Calculated properties

| Formula | Space group | Case | Theory | Result | experimental value |
|---|---|---|---|---|---|
| ZrSSe | - | sheet | PBE | cell parameter a 3.741 angstrom; mean nearest-neighbour distance 2.616 angstrom; height difference Δz between the highest and lowest atoms 3.030 angstrom | - |
| BaSnS₂ | P2₁/c | uniaxially strained by +1% along [010] | r²SCAN | cell parameter a 6.131 angstrom; lattice parameter b 12.45 angstrom; unit cell dimension c 6.302 angstrom; theoretical density 4.450 g/cc; mean nearest-neighbour distance 2.711 angstrom; shortest Ba nearest-neighbour distance 3.170 angstrom | BaSnS2 (monoclinic, P21/c): a = 6.092, b = 12.162, c = 6.246 Å (P21/c setting, powder XRD, on the paper's own axes); unstrained BaSnS2 (monoclinic, P21/c): density 4.65 g/cm³ (calculated from X-ray cell) |
| Sr₂ZrVO₆ | P4/mmm | under biaxial strain of +1.5% in the (001) plane | PBE | cell parameter a 5.755 angstrom; unit cell dimension c 4.022 angstrom; theoretical density 5.154 g/cc; mean nearest-neighbour distance 2.154 angstrom; shortest Sr nearest-neighbour distance 2.862 angstrom; distance from Sr to its farthest first-shell neighbor 2.877 angstrom | - |
| ordered Zr₀.₅Ti₀.₅Si₂ | Amm2 | - | PBEsol | cell parameter a 3.608 angstrom; lattice parameter b 3.594 angstrom; unit cell dimension c 14.01 angstrom; theoretical density 4.596 g/cc; mean nearest-neighbour distance 2.528 angstrom; shortest Zr nearest-neighbour distance 2.671 angstrom | - |
| PdNiGeSi | Pm | under biaxial strain of +1.5% in the (001) plane | PBEsol | cell parameter a 5.553 angstrom; lattice parameter b 3.488 angstrom; unit cell dimension c 5.821 angstrom; theoretical density 7.830 g/cc; mean nearest-neighbour distance 2.375 angstrom; shortest Ni nearest-neighbour distance 2.377 angstrom | - |
| C14 Laves phase TiFe2 | P63/mmc | -0.8% biaxial strain in the (0001) plane | LDA | cell parameter a 4.550 angstrom; unit cell dimension c 7.607 angstrom; theoretical density 7.770 g/cc; mean nearest-neighbour distance 2.388 angstrom; shortest Ti nearest-neighbour distance 2.671 angstrom; distance from Ti to its farthest first-shell neighbor 2.813 angstrom | unstrained TiFe2 (MgZn2 type Laves phase, P63/mmc): a = 4.786, c = 7.799 Å |
| Cu₃AsSe₄ | I4̄2m | uniaxially strained by -0.75% along [001] | PBEsol | cell parameter a 5.556 angstrom; unit cell dimension c 10.90 angstrom; theoretical density 5.741 g/cc; mean nearest-neighbour distance 2.375 angstrom; shortest Se nearest-neighbour distance 2.358 angstrom; distance from Se to its farthest first-shell neighbor 2.470 angstrom | unstrained Cu3AsSe4 (I-42m): a = 5.57, c = 10.957 Å (298 K), density 5.61 g/cm³ |
| Ni | Im3̄m | - | PBEsol | cell parameter a 2.755 angstrom; theoretical density 9.321 g/cc; mean nearest-neighbour distance 2.386 angstrom; shortest distance between nickel and a neighbouring atom 2.386 angstrom | Ni (Fm-3m): density 8.85 g/cm³ (99.0% Ni, annealed); Ni (Im-3m): a = 2.82 Å (film, 3.5 nm, grazing-angle XRD) |
| CdZn6Se3Te4 | R3m | +1% biaxial strain in the (0001) plane | r²SCAN | cell parameter a 4.270 angstrom; unit cell dimension c 72.42 angstrom; theoretical density 5.453 g/cc; mean nearest-neighbour distance 2.559 angstrom; shortest Te nearest-neighbour distance 2.628 angstrom; distance from Te to its farthest first-shell neighbor 2.803 angstrom | - |
| Hf₃NbO₈ | Amm2 | uniaxially strained by -2% along [010] | PBEsol | cell parameter a 3.591 angstrom; lattice parameter b 6.949 angstrom; unit cell dimension c 10.21 angstrom; theoretical density 9.863 g/cc; mean nearest-neighbour distance 2.043 angstrom; shortest Hf nearest-neighbour distance 2.032 angstrom | - |
| K₂Fe₂Zn₄O₇ | P4₂/mnm | - | PBE+U | cell parameter a 11.01 angstrom; unit cell dimension c 3.402 angstrom | - |
| CaPb₂Ti₃O₉ | P4mm | - | PBEsol | cell parameter a 3.861 angstrom; unit cell dimension c 12.28 angstrom; theoretical density 6.734 g/cc; mean nearest-neighbour distance 1.997 angstrom | - |
| In4AsSb3 | P-4m2 | - | PBE | cell parameter a 4.630 angstrom; unit cell dimension c 12.98 angstrom; theoretical density 5.368 g/cc; mean nearest-neighbour distance 2.812 angstrom; shortest In nearest-neighbour distance 2.738 angstrom; distance from In to its farthest first-shell neighbor 2.860 angstrom | - |
| TaTi₃Si₄ | Pmmm | uniaxially strained by +0.8% along [100] | PBEsol | cell parameter a 3.583 angstrom; lattice parameter b 4.310 angstrom; unit cell dimension c 7.521 angstrom; theoretical density 6.246 g/cc; mean nearest-neighbour distance 2.589 angstrom; shortest Ti nearest-neighbour distance 2.571 angstrom | - |
| In₄NAs₃ | Cmmm | - | PBE | cell parameter a 8.079 angstrom; lattice parameter b 11.02 angstrom; unit cell dimension c 3.793 angstrom; theoretical density 6.866 g/cc; mean nearest-neighbour distance 2.660 angstrom | - |
| MgCdZn₂S₄ | P3m1 | uniaxially strained by -3% along [0001] | PBE | cell parameter a 4.008 angstrom; unit cell dimension c 12.67 angstrom; theoretical density 3.727 g/cc; mean nearest-neighbour distance 2.385 angstrom; shortest Mg nearest-neighbour distance 2.435 angstrom; distance from Mg to its farthest first-shell neighbor 2.437 angstrom | - |
| TiNbO₄ | I4̄m2 | - | PBE | cell parameter a 3.929 angstrom; unit cell dimension c 9.766 angstrom; theoretical density 4.510 g/cc; mean nearest-neighbour distance 2.007 angstrom; shortest Nb nearest-neighbour distance 2.006 angstrom; distance from Nb to its farthest first-shell neighbor 2.027 angstrom | - |
| HgCdSTe | R3m | +1.5% biaxial strain in the (10-10) plane | PBEsol | cell parameter a 4.321 angstrom; unit cell dimension c 21.79 angstrom; theoretical density 6.582 g/cc; mean nearest-neighbour distance 2.620 angstrom; shortest Te nearest-neighbour distance 2.773 angstrom; distance from Te to its farthest first-shell neighbor 2.832 angstrom | - |
| SnSi₄CGe₄ | Cm | under biaxial strain of -0.8% in the (001) plane | r²SCAN | cell parameter a 12.70 angstrom; lattice parameter b 3.764 angstrom; unit cell dimension c 9.377 angstrom; theoretical density 4.523 g/cc; mean nearest-neighbour distance 2.232 angstrom; shortest Sn nearest-neighbour distance 2.234 angstrom | - |
| SrMgVO₄ | I4mm | under 15 GPa | PBE | cell parameter a 3.657 angstrom; unit cell dimension c 11.68 angstrom; theoretical density 4.826 g/cc; mean nearest-neighbour distance 1.932 angstrom; shortest O nearest-neighbour distance 1.828 angstrom; distance from O to its farthest first-shell neighbor 1.991 angstrom | - |
| Zr₂Ta₃C₅ | C2/m | under biaxial strain of +2.25% in the (001) plane | PBEsol | cell parameter a 10.85 angstrom; lattice parameter b 3.273 angstrom; unit cell dimension c 7.804 angstrom; theoretical density 10.88 g/cc; mean nearest-neighbour distance 2.238 angstrom; shortest C nearest-neighbour distance 2.217 angstrom | - |
| WO3 | P4/nmm | +1.5% uniaxial strain along [001] | PBEsol | cell parameter a 5.324 angstrom; unit cell dimension c 3.972 angstrom; theoretical density 6.839 g/cc; mean nearest-neighbour distance 1.833 angstrom; shortest O nearest-neighbour distance 1.765 angstrom; distance from O to its farthest first-shell neighbor 1.900 angstrom | unstrained WO3 (P21/c): density 7.16 g/cm³; unstrained WO3 (α (tetragonal), P4/nmm): a = 5.25, c = 3.915 Å (phase stable 720 to 900 C) |
| ordered PbSe₀.₅Te₀.₅ | Pmc2₁ | under biaxial strain of -1.5% in the (100) plane | PBEsol | cell parameter a 4.488 angstrom; lattice parameter b 4.373 angstrom; unit cell dimension c 12.51 angstrom; theoretical density 8.400 g/cc; mean nearest-neighbour distance 3.053 angstrom; shortest Te nearest-neighbour distance 3.100 angstrom | - |
| Y₂Si₂O₇ | P2₁/m | - | PBEsol | cell parameter a 5.033 angstrom; lattice parameter b 8.037 angstrom; unit cell dimension c 7.330 angstrom; theoretical density 4.099 g/cc; mean nearest-neighbour distance 1.730 angstrom; cell angle beta (conventional cell) 109.0 deg | a = 5.036, b = 8.065, c = 7.327 Å (single crystal, single-crystal X-ray diffraction, on the paper's own axes); Y2Si2O7 (phase not stated): density 4.06 g/cm³ |
| CoNiGe₂ | Pmn2₁ | under biaxial strain of +2% in the (001) plane | PBE | cell parameter a 3.474 angstrom; lattice parameter b 5.424 angstrom; unit cell dimension c 5.828 angstrom; theoretical density 7.951 g/cc; mean nearest-neighbour distance 2.354 angstrom; shortest Ni nearest-neighbour distance 2.343 angstrom | - |
| ordered NbAs₀.₅P₀.₅ | Cc | under biaxial strain of +0.8% in the (001) plane | r²SCAN | cell parameter a 9.686 angstrom; lattice parameter b 9.686 angstrom; unit cell dimension c 6.238 angstrom; theoretical density 7.183 g/cc; mean nearest-neighbour distance 2.565 angstrom; shortest Nb nearest-neighbour distance 2.545 angstrom | - |
| Ag₂S | Cmcm | - | PBE | cell parameter a 4.602 angstrom; lattice parameter b 7.408 angstrom; unit cell dimension c 7.938 angstrom; theoretical density 6.082 g/cc; mean nearest-neighbour distance 2.443 angstrom | Ag2S (α, monoclinic, P21/c): density 7.3 g/cm³ |
| CoSO4 | Cmcm | at 3 GPa | PBE | cell parameter a 5.223 angstrom; lattice parameter b 7.865 angstrom; unit cell dimension c 6.513 angstrom; theoretical density 3.848 g/cc; mean nearest-neighbour distance 1.576 angstrom; shortest O nearest-neighbour distance 1.477 angstrom | CoSO4 (Cmcm): a = 5.198 Å (298 K, powder X-ray diffraction, on the paper's own axes); CoSO4 (α, Cmcm) at ambient pressure: density 3.86 g/cm³ (298 K, crystallographic) |
| Na2MoO4 | Fd-3m | -0.75% biaxial strain in the (111) plane | PBE | cell parameter a 9.190 angstrom; theoretical density 3.525 g/cc; mean nearest-neighbour distance 1.966 angstrom; shortest Na nearest-neighbour distance 2.415 angstrom; distance from Na to its farthest first-shell neighbor 2.437 angstrom; out-of-plane strain normal to (111) 0.626 % | unstrained Na2MoO4 (Fd-3m): a = 9.109 Å (298 K, time-of-flight neutron powder diffraction); unstrained Na2MoO4 (cubic, H1_1 type, Fd-3m): density 3.6 g/cm³ |
| PdNiSi₂ | Pmc2₁ | under biaxial strain of +2% in the (100) plane | PBEsol | cell parameter a 3.252 angstrom; lattice parameter b 5.963 angstrom; unit cell dimension c 5.456 angstrom; theoretical density 6.945 g/cc; mean nearest-neighbour distance 2.335 angstrom; shortest Ni nearest-neighbour distance 2.306 angstrom | - |
| AlBNSb | R3m | - | PBEsol | cell parameter a 3.398 angstrom; unit cell dimension c 17.32 angstrom; theoretical density 4.991 g/cc; mean nearest-neighbour distance 1.843 angstrom | - |
| cubic CuRh₂O₄ | - | - | PBEsol | cell parameter a 8.479 angstrom; theoretical density 7.264 g/cc; mean nearest-neighbour distance 2.006 angstrom; shortest Cu nearest-neighbour distance 1.996 angstrom; distance from Cu to its farthest first-shell neighbor 1.996 angstrom | - |